How well do first-principles methods describe pyrochlore Y2Ti2O7 (Fd-3m)?

### Lattice constant a
| source | value | notes |
|---|---|---|
| r2SCAN+rVV10 | 10.07 Å | calculated |
| vdW-DF-cx | 10.07 Å | calculated |
| PBE0 | 10.06 Å | calculated |
| RPBE | 10.24 Å | calculated |
| r2SCAN | 10.1 Å | calculated |
| rev-vdW-DF2 | 10.11 Å | calculated |
| rVV10 | 10.19 Å | calculated |
| MS2 | 10.09 Å | calculated |
| LDA | 9.959 Å | calculated |
| optB86b-vdW | 10.1 Å | calculated |
| LAK | 10.17 Å | calculated |
| HSE06 | 10.06 Å | calculated |
| PBEsol | 10.05 Å | calculated |
| PBE | 10.16 Å | calculated |
| expt. | 10.093 Å | pyrochlore, 273 K, regression of lattice parameter data, value at 0 C |
| expt. | 10.095 Å | pyrochlore, X-ray diffraction |
| expt. | 10.089 Å | powder X-ray diffraction |